Task: estimate the MACE-MPA-0 (machine-learned potential) result for Fe4Ta2O9 [P-3c1] (+1.5% biaxial strain in the (0001) plane).
Answer: energy relative to the unstrained cell 3.904 meV/atom and mean in-plane stress, positive in tension 3.504 GPa

Q: What does PET-OMat-S (machine-learned potential) give for Cd2SSe [P3m1]?
A: The volume is 28.0 Å³/atom.

Q: What does rev-vdW-DF2 give for NbO6Sr2Ti [P4/mmm, No. 123]?
A: The density of states within about 0.2 eV of the Fermi level is 0.197 states/eV per atom.

Task: estimate the PET-MAD-S 1.6+D3(BJ) (machine-learned potential) result for CaMgF4 [Cmcm].
Answer: energy relative to the Pmn21 structure -10.38 meV/atom

Task: estimate the DFT-PBE result for AgCu2Pd [P4/mmm, No. 123].
Answer: lowest optical phonon at the zone centre (negative if imaginary) 109.0 cm⁻¹

Task: estimate the MACE-MPA-0 (machine-learned potential) result for MgHg2STe2 [P3m1].
Answer: bulk modulus 38 GPa

Q: What does DFT-PBEsol give for ordered Ba0.5Sr0.5TiO3 [Cm, No. 8] (-0.5% uniaxial strain along [010])?
A: The longest distance from Ti to its first shell of neighbours is 2.123 Å and the mean transverse strain is 0.189 %.

Task: estimate the PET-MAD-S 1.6 (machine-learned potential) result for AlAs3Ga2 [I-4m2, No. 119] (+1% biaxial strain in the (001) plane).
Answer: energy relative to the unstrained cell 1.477 meV/atom and mean in-plane stress, positive in tension 1.026 GPa

Task: estimate the DFT-PBE result for HfO8V3 [Immm, No. 71] (remark: without LO-TO splitting).
Answer: highest zone-center phonon 725 cm-1

Q: What does PBE+U give for Sr2GdReO6 [Fm-3m]?
A: The formation energy is -2.94 eV/atom.

Task: estimate the MACE-MPA-0 (machine-learned potential) result for FeNi2Rh [Fm-3m, No. 225].
Answer: lowest optical phonon at the zone centre (negative if imaginary) 147.3 cm⁻¹

Q: What does LDA (VWN) give for Co2HfPt2 [I4/mmm, No. 139]?
A: The calculated band gap is 0.00 eV.

Q: What does MACE-MPA-0 (machine-learned potential) give for strontium tin oxide [Pm-3m, No. 221] (on the lattice of BaSnO3)?
A: The longitudinal speed of sound in a polycrystal is 6.004 km/s, the transverse speed of sound in a polycrystal is 3.639 km/s and the elastic Debye temperature is 489.3 K.

Task: estimate the PW91 result for hexagonal diamond Si [P63/mmc] (-1% uniaxial strain along [1-100]) (remark: without LO-TO splitting).
Answer: highest zone-center phonon 503 cm-1
As measured, unstrained Si (4-layer polytype, P63/mmc) has a highest zone-centre phonon of 516 cm⁻¹ (powder, Raman at room temperature).

Q: What does PBE+D3(BJ) give for ordered ZrSnS3.5Se0.5 [P3m1, No. 156] (at 2 GPa)?
A: The electron effective mass is 0.63 m_e.

Task: estimate the DFT-PBE result for GeNi3PtSi3 [Pm, No. 6] (-1.2% biaxial strain in the (001) plane).
Answer: density of states within about 0.2 eV of the Fermi level 0.329 states/eV per atom, energy relative to the unstrained cell 3.129 meV/atom and mean in-plane stress, positive in tension -3.150 GPa

Q: What does TPSS give for Mg3SeTe2 [C222, No. 21] (remark: doubtful: it includes the strain energy of another functional's geometry)?
A: The formation energy is -0.98 eV/atom.

Q: What does DFT-r2SCAN give for ordered InTe0.5S0.5 [Fmmm, No. 69] (-1% biaxial strain in the (100) plane)?
A: The volume is 29.7 Å³/atom.

Q: What does DFT-r2SCAN give for O2PbSTi [Pmm2, No. 25]?
A: The calculated smallest direct gap is 1.185 eV.

Q: What does DFT-PBE give for CrO6V3 [R3, No. 146]?
A: The calculated band gap is 0.00 eV.

Q: What does MACE-MPA-0 (machine-learned potential) give for TiRuTe [F-43m]?
A: The bulk modulus is 173 GPa.

Task: estimate the DFT-r2SCAN result for Al4As3Sb [R3m] (at 8 GPa).
Answer: hole mass (harmonic mean over directions) 0.288 m_e

Task: estimate the PET-MAD-S 1.6 (machine-learned potential) result for YSc4N5 [I4/m] (-1% biaxial strain in the (110) plane).
Answer: energy relative to the unstrained cell 3.412 meV/atom and mean in-plane stress, positive in tension -4.556 GPa

Q: What does HSE06@PBE give for a sheet of Al8Te2Se5S?
A: The electron affinity is 3.56 eV.